DFT results

## AuHg$_{2}$AlS$_{4}$ (I$\bar{4}$2m)
DFT-HSE06 results
theoretical smallest direct gap: 0.945 eV

## NbPdGeSi (Pmn2$_{1}$)
DFT-PBEsol results
formation energy from the elements: -0.3 eV per atom

## KCdSbCl6 (P312), -3% biaxial strain in the (0001) plane
DFT-HSE06 results
cell volume per atom: 31 Å^3/atom

## Ruddlesden-Popper Sr$_{2}$TiO$_{4}$
SCAN+rVV10 results
cell volume per atom: 14 Å^3/atom
experiment: volume 13.58 Å³/atom (diffraction)

## Mo$_{2}$CuAl (P4/mmm)
PET-OMat-S (machine-learned potential) results
lowest Γ-point phonon frequency excluding acoustic modes (imaginary reported as negative): 116.9 cm-1

## CaMgC4 (Cmmm)
DFT-PBEsol results
remark: doubtful: the cell and its end members may not have kept one structure
alloy formation enthalpy from the P42/mnm parent compounds MgC$_{2}$ and CaC$_{2}$: 7.334 meV per atom

## La$_{2}$Se$_{3}$ (C2/m), with the lattice vectors of Y$_{2}$Se$_{3}$
vdW-DF-cx results
theoretical E$_{gap}$: 1.1 eV
experiment: unstrained La2Se3 (I-43d): band gap 2.3 eV

## MnCu4In (F-43m), +1% uniaxial strain along [110]
DFT-PBEsol results
remark: without LO-TO splitting
highest optical phonon frequency at Γ: 344 cm-1

## ZrAg$_{2}$In (F$\bar{4}$3m)
DFT-PBEsol results
lowest Γ-point phonon frequency excluding acoustic modes (imaginary reported as negative): 111.7 cm-1
electron-phonon coupling parameter: 0.454
average distance an electron travels between collisions at room temperature: 5.388 nm

## RbTlTeSe$_{4}$ (Cm)
DFT-PBEsol results
lowest Γ-point phonon frequency excluding acoustic modes (imaginary reported as negative): 30.60 cm-1

## ordered InP$_{0.25}$As$_{0.75}$ (Pm)
PET-OMAD-S (machine-learned potential) results
formation energy from the elements: -0.2 eV per atom

## Mg3ZnSe3Te (Cm)
MACE-MPA-0 (machine-learned potential) results
cell volume per atom: 28 Å^3/atom

## VPdGe (P$\bar{6}$2m)
DFT (LDA) results
remark: not the ground state
net spin moment: 0.4 μ_B/atom

## Ag$_{3}$CuCl$_{4}$ (I$\bar{4}$2m), +2.4% equibiaxial strain in (100)
DFT-HSE06 results
remark: without LO-TO splitting
highest optical phonon frequency at Γ: 212 cm-1

## Cd2Zn5Te7 (R3m)
DFT-PBEsol results
remark: doubtful
mean high-frequency relative permittivity: 8.960
directionally averaged lattice thermal conductivity κ$_{L}$ at room temperature: 4.977 W m⁻¹ K⁻¹
300 K lattice thermal conductivity (LTC) transverse to the c axis: 5.564 W m⁻¹ K⁻¹
c-axis κ$_{lat}$ at room temperature: 3.804 W m⁻¹ K⁻¹
direction-averaged lattice contribution to the thermal conductivity at room temperature with every element isotopically pure: 5.102 W m⁻¹ K⁻¹
long-wavelength index of refraction (isotropic average): 2.993

## CaTlSCl (R3m)
rVV10 results
electron band mass: 1.19 mₑ

## NbIr$_{7}$ (Fm$\bar{3}$m)
OFR2 results
formation energy from the elements: -0.3 eV per atom

## CaGeF6 (Fm-3m)
SevenNet-0 (machine-learned potential) results
remark: without LO-TO splitting
highest optical phonon frequency at Γ: 631 cm-1

## In5GaS8 (I-4), at 6 GPa
r²SCAN+SOC results
cell volume per atom: 20 Å^3/atom

## Cu2Sb-type MnAlGe (P4/nmm), -1% uniaxial strain along [001]
DFT-PBEsol results
net spin moment: 0.6 μ_B/atom
experiment: unstrained MnAlGe (Cu2Sb type, P4/nmm): saturation moment per atom 0.567 μB (spontaneous moment)

## MgZn3Se2Te2 (P3m1), -1.2% biaxial strain in the (0001) plane
GW (G0W0@r²SCAN) results
theoretical E$_{gap}$: 2.0 eV

## MgZr$_{3}$O (Pm$\bar{3}$m)
MACE-MPA-0 (machine-learned potential) results
remark: without LO-TO splitting
highest optical phonon frequency at Γ: 423 cm-1

## PbCdS$_{2}$ (P3m1)
rVV10 results
formation energy from the elements: -0.6 eV per atom

## InAsO2 (R-3m), on the lattice of InScO2
DFT-HSE06 results
lowest Γ-point phonon frequency excluding acoustic modes (imaginary reported as negative): -144.9 cm-1

## PtAg$_{3}$ (Pm$\bar{3}$m)
DFT-r2SCAN results
remark: without LO-TO splitting
highest optical phonon frequency at Γ: 177 cm-1

## Sc$_{6}$Se$_{3}$Te$_{2}$O (C2/m)
r²SCAN+D3(BJ) results
theoretical E$_{gap}$: 0.0 eV

## Mg$_{3}$Zn$_{2}$Se$_{2}$Te$_{3}$ (R3m), +3% equibiaxial strain in (10$\bar{1}$0)
PET-MAD-S 1.6 (machine-learned potential) results
cell volume per atom: 30 Å^3/atom

## Ba4PBiO (I4mm)
DFT-r2SCAN results
electron band mass: 0.26 mₑ

## Gd2S3-type Sc2O3 (Pnma)
SevenNet-l3i5 (machine-learned potential) results
formation energy from the elements: -3.4 eV per atom
experiment: Sc2O3 (cubic, Ia-3): formation enthalpy -1909 kJ/mol

## NbNiCu$_{2}$ (Pmmn)
DFT-PBEsol results
theoretical E$_{gap}$: 0.0 eV

## CuAl (P2/m)
HSEsol results
theoretical E$_{gap}$: 0.0 eV
experiment: CuAl (C2/m): band gap 0 eV (metallic, no gap)

## W$_{2}$IrNi (Pmm2)
optB86b-vdW results
N(E) within ~0.2 eV of E$_{F}$: 0.660 states/eV per atom
average v$_{F}$: 4.264 10⁵ m/s